DFT results

orthorhombic Ge4 Ti1 W1 [F222, orthorhombic]
functional: HISS
volume per atom: 15.2 A^3/atom

tetragonal Mg1 Pd3 Sc2 [P4/mmm, tetragonal], P = 10 GPa
functional: MS-PBEl
volume per atom: 16.1 A^3/atom

TiNbAu [P4/nmm]
functional: LDA
volume per atom: 16.5 A^3/atom

L10 MnNi [P4/mmm]
functional: rMS-RPBEl
volume per atom: 11.8 A^3/atom
lab value: volume = 11.89 Å³/atom (diffraction)

rhombohedral Cd3 S6 Se1 Zn4 [R3m, rhombohedral]
functional: PET-MAD-S 1.6 (machine-learned potential)
volume per atom: 22.4 A^3/atom

SnCd4Se5 [I-4]
functional: PBEsol
volume per atom: 29.8 A^3/atom

HgZn3Te4 [R3m]
functional: PBEsol
volume per atom: 29.5 A^3/atom

orthorhombic Ca1 O2 Sn1 [Pmmn, orthorhombic]
functional: HSE06
volume per atom: 19.3 A^3/atom

ferroelectric LiNbO3 [R3c, rhombohedral], +0.5% biaxial strain parallel to (11-20)
functional: PBEsol
volume per atom: 10.6 A^3/atom
lab value: unstrained LiNbO3 (R3c): volume = 10.62 Å³/atom (293 K, diffraction)

Mg5S4Te [I-4m2]
functional: PBEsol+D3
volume per atom: 24.3 A^3/atom

tetragonal Cu1 Ir2 Zr1 [P4/mmm, tetragonal]
functional: HSE06
volume per atom: 14.9 A^3/atom

SrMgAg2 [R-3m]
functional: BLYP
volume per atom: 27.8 A^3/atom

tetragonal Ag1 Cu2 Ni1 [I-4m2, tetragonal]
functional: HISS
volume per atom: 12.9 A^3/atom

cubic C4 Hf3 Ti1 [Pm-3m, cubic]
functional: MS-PBEl
volume per atom: 11.9 A^3/atom

β1-Cu3Al, +1.5% axial strain in the [111] direction
functional: EAM (force field)
volume per atom: 11.3 A^3/atom

rhombohedral B1 In4 Sb5 [R3m, rhombohedral]
functional: PET-OMat-S (machine-learned potential)
volume per atom: 32.8 A^3/atom

hexagonal B2 Ga1 S1 Ti4 [P-6m2, hexagonal]
functional: MACE-MPA-0 (machine-learned potential)
volume per atom: 13.9 A^3/atom

tetragonal Ba1 Sr3 Zn2 [P4mm, tetragonal], +2% axial strain in the [001] direction
functional: HSE06
volume per atom: 40.8 A^3/atom

monoclinic Pt2 S2 Se4 Sn1 [C2/m, monoclinic]
functional: r²SCAN+rVV10
volume per atom: 22.2 A^3/atom

tetragonal Cs1 F1 H2 Sr1 [P4/mmm, tetragonal]
functional: LDA
volume per atom: 20.7 A^3/atom

ZrNiSi4 [R-3m]
functional: MS0
volume per atom: 15.6 A^3/atom

tetragonal Pd5 Sb1 Y1 [P4/mmm, tetragonal]
functional: LDA
volume per atom: 17.2 A^3/atom

monoclinic Nb1 S4 W2 [C2/m, monoclinic]
functional: r2SCAN
volume per atom: 16.6 A^3/atom

rhombohedral Se2 Sn1 [R-3m, rhombohedral]
functional: rev-vdW-DF2
volume per atom: 27.6 A^3/atom
lab value: Se2 Sn1 (P-3m1): volume = 25.74 Å³/atom (diffraction)

tetragonal Co1 In2 [I4/mcm, tetragonal]
functional: HSE06
remark: doubtful
volume per atom: 19.0 A^3/atom
lab value: Co1 In2 (Fddd): volume = 18.46 Å³/atom (diffraction)

Ti2GaO [R3m]
functional: PBEsol
volume per atom: 12.5 A^3/atom

tetragonal As2 Fe1 [I4/mcm, tetragonal]
functional: PBEsol
volume per atom: 14.0 A^3/atom
lab value: As2 Fe1 (Pnnm): volume = 15.24 Å³/atom (diffraction)

perovskite BiInO3 [Pna2_1, orthorhombic], +1% biaxial strain parallel to (010)
functional: PBEsol
volume per atom: 14.1 A^3/atom
lab value: unstrained BiInO3 (Pna21): volume = 13.99 Å³/atom (diffraction)

tetragonal La1 O4 V1 [I4_1/a, tetragonal], P = 1.5 GPa
functional: r2SCAN
volume per atom: 13.3 A^3/atom
lab value: La1 O4 V1 (P21/c) at ambient pressure: volume = 13.90 Å³/atom (293 K, diffraction)

cubic Fe1 Ir7 [Fm-3m, cubic], P = 15 GPa
functional: BEEF-vdW
remark: not the ground state
volume per atom: 13.8 A^3/atom

CaSbO2Cl [P21/m], -1% biaxial strain in the (001) plane
functional: r2SCAN
volume per atom: 18.9 A^3/atom

cubic Al4 Ba1 Sr1 [F-43m, cubic]
functional: r²SCAN+D3(BJ)
volume per atom: 24.2 A^3/atom